DFT results

- YNiSi₃ (Cmmm): r2SCAN ΔEf -0.71 eV atom⁻¹
- CaPtO3 (Cmcm): r²SCAN+rVV10, corrected for spin-orbit coupling ΔEf -1.87 eV atom⁻¹
- rhombohedral CsGeI₃: r²SCAN+rVV10 ΔEf -0.93 eV atom⁻¹
- AlB2-type LuB₂: PBE ΔEf -0.69 eV atom⁻¹
- α-SnO: PBE ΔEf -1.26 eV atom⁻¹ [observed: formation enthalpy -1.48 eV/atom (single crystal, 298 K)]
- 1T-TiSe₂: r²SCAN-L ΔEf -1.25 eV atom⁻¹
- Heusler Fe₂MnSi: BLYP ΔEf -0.17 eV atom⁻¹
- Bi12SiO20 (I23): r²SCAN+rVV10 ΔEf -1.53 eV atom⁻¹
- orthorhombic Sb₂Se₃: HSE06, corrected for spin-orbit coupling ΔEf -0.26 eV atom⁻¹ [observed: formation enthalpy -128 kJ/mol (at 298.15 K, by direct synthesis calorimetry)]
- Pr₂Te₄O₁₁ (C2/c): PBE+D3 ΔEf -1.84 eV atom⁻¹
- Ba₂YInSe₅ (Cmc2₁): revPBE ΔEf -1.61 eV atom⁻¹
- EuIrGe₃ (I4mm): optB86b-vdW ΔEf -0.63 eV atom⁻¹
- PrH2 (Fm-3m), on the r2SCAN structure: RPA ΔEf -0.55 eV atom⁻¹ [observed: formation enthalpy -200 kJ/mol (single crystal, 298 K)]
- L21 Ni₂ZrAl: PBEsol ΔEf -0.62 eV atom⁻¹
- ZrIrSn (P6̄2c): rVV10 ΔEf -0.68 eV atom⁻¹
- Laves phase CsBi2 (Fd-3m): revTPSS ΔEf -0.39 eV atom⁻¹
- parawollastonite-type CdSiO₃: PBE+D3 ΔEf -2.15 eV atom⁻¹ [observed: formation enthalpy -1189 kJ/mol (monoclinic, 298 K)]
- Cs₂Cd₃Te₄ (Ibam): r²SCAN+D4 ΔEf -0.87 eV atom⁻¹
- Pd2HfGa (Fm-3m): OFR2 ΔEf -0.72 eV atom⁻¹
- corundum-type Mg₄Nb₂O₉: PBE+D3 ΔEf -2.79 eV atom⁻¹ [observed: formation enthalpy -4424 kJ/mol (powder, DSC heat of reaction of MgO with Nb2O5)]
- 1T-NiTe2 (P-3m1): BEEF-vdW ΔEf -0.19 eV atom⁻¹ [observed: formation enthalpy -21 kcal/mol (298 K)]
- P₂Se₅ (P2₁/c): BEEF-vdW ΔEf -0.02 eV atom⁻¹
- L12 ZrRh₃: SCAN ΔEf -0.77 eV atom⁻¹
- CdI2-type HfTe₂: PBE+D3 ΔEf -0.81 eV atom⁻¹
- scheelite-type PbWO4 (I41/a): optB86b-vdW ΔEf -2.05 eV atom⁻¹ [observed: formation enthalpy -1121.3 kJ/mol (tetragonal, 298 K)]
- CuAs₂O₄ (P4₂/mbc): vdW-DF-cx ΔEf -1.04 eV atom⁻¹
- TiRh (P4/mmm): BEEF-vdW ΔEf -0.73 eV atom⁻¹ [observed: TiRh (phase not stated): formation enthalpy -143 kJ/mol (calorimetry at 1400 K, high-temperature mixing calorimetry)]
- Cu4O3 (I41/amd): PBEsol ΔEf -0.50 eV atom⁻¹
- Li₂Pt₃B (P4₃32): vdW-DF-cx ΔEf -0.52 eV atom⁻¹
- tetragonal SrC₂: r²SCANh ΔEf -0.14 eV atom⁻¹ [observed: formation enthalpy -18 kcal/mol, or -0.26 eV/atom (298 K)]
- MgCu2-type NdPt₂: r²SCAN+D4 ΔEf -1.13 eV atom⁻¹ [observed: formation enthalpy -293.8 kJ/mol (powder, direct synthesis calorimetry)]
- Tm2ZnS4 (Pnma): vdW-DF2 ΔEf -1.88 eV atom⁻¹